Calculated properties

| Compound | Symmetry | System | measured | Functional | Remark | Result |
|---|---|---|---|---|---|---|
| WMoO$_4$ | P$\bar{6}$m2 | - | - | LDA (VWN) | - | mean electron effective mass 0.64 m_e |
| vanadium(II) selenide | P6$_3$/mmc | - | - | GGA-PBEsol | not the ground state | net magnetic moment 1.04 μB/atom |
| CdCuCo$_4$O$_8$ | F$\bar{4}$3m | - | - | GGA-PBE | - | calculated band gap 0.00 eV |
| AlBAs$_2$ | P$\bar{6}$2m | - | - | rev-vdW-DF2 | - | density of states within about 0.4 eV of the Fermi level 0.127 states/eV per atom |
| Sc$_5$N$_4$P | I4/m | - | - | PET-MAD-S 1.6 (machine-learned potential) | - | shear modulus (Hill average) 131.6 GPa; Young's modulus (Hill average) 309.4 GPa; elastic constant C11 347.4 GPa; elastic constant C12 89.08 GPa; elastic constant C13 62.50 GPa; elastic constant C33 313.8 GPa |
| Ba3SrMo4O16 | P1 | - | - | r²SCAN | - | calculated smallest direct gap 4.408 eV |
| CoPd$_2$Ni | Cm | - | - | TPSS | - | density of states within about 0.2 eV of the Fermi level 1.188 states/eV per atom; mean Fermi velocity 2.628 10⁵ m/s; spin polarisation near the Fermi level -76.62 %; largest spin moment on one atom 1.989 μB |
| rock-salt cadmium(II) telluride | - | - | CdTe (F-43m): highest zone-centre phonon = 141 cm⁻¹ (Raman scattering) | PW91 | without LO-TO splitting | highest zone-center phonon frequency 71 cm-1 |
| elemental iron | Fm$\bar{3}$m | - | Fe (Im-3m): Poisson's ratio = 0.28 (welded), longitudinal speed of sound = 5957 m/s (293 K, soft iron), transverse speed of sound = 3.23 km/s (polycrystal, 293 K), Debye temperature = 464 K (300 K, from elastic constants) | LDA | doubtful | elastic constant C44 284.3 GPa; Poisson's ratio (Hill average) 0.252; longitudinal speed of sound in a polycrystal 7.983 km/s; transverse speed of sound in a polycrystal 4.597 km/s; elastic Debye temperature 715.1 K |
| iridium ditelluride | Pa$\bar{3}$ | - | IrTe2 (C2): volume = 23.77 Å³/atom (100 K, diffraction) | GGA-PBE | - | volume 23.3 Å³/atom |
| NbZr$_3$O$_8$ | R$\bar{3}$m | - | - | SevenNet-0 (machine-learned potential) | - | shear modulus (Hill average) 87.84 GPa; Young's modulus (Hill average) 232.3 GPa; elastic constant C11 328.3 GPa; elastic constant C12 142.6 GPa; elastic constant C13 179.2 GPa; elastic constant C33 299.6 GPa |
| TiVP$_2$ | Imm2 | +0.8% biaxial strain in the (010) plane | - | GGA-PBE | - | density of states within about 0.2 eV of the Fermi level 0.896 states/eV per atom; mean Fermi velocity 1.823 10⁵ m/s; spin polarisation near the Fermi level -20.92 %; largest spin moment on one atom 0.192 μB; energy relative to the unstrained cell 0.902 meV/atom; mean in-plane stress, positive in tension 1.695 GPa |
| cubic perovskite magnesium titanium trioxide | - | at 8 GPa | MgTiO3 (R-3) at ambient pressure: volume = 10.25 Å³/atom (diffraction) | GGA-PBE | - | volume 10.9 Å³/atom |
| PbMgSSe | P3m1 | - | - | GGA-PBE | - | density 4.574 g/cm³; mean distance to the nearest neighbour 2.640 Å; lattice constant a 4.302 Å; lattice constant c 23.27 Å; mean distance from the Mg site to its 4 nearest neighbours 2.591 Å |
| BiTeI | - | sheet | - | GGA-PBEsol | - | lowest optical phonon at the zone centre (negative if imaginary) 66.67 cm⁻¹ |
| SrCa$_2$Cu$_3$O$_6$ | Cmmm | - | - | GGA-PBE | - | density of states within about 0.4 eV of the Fermi level 0.194 states/eV per atom |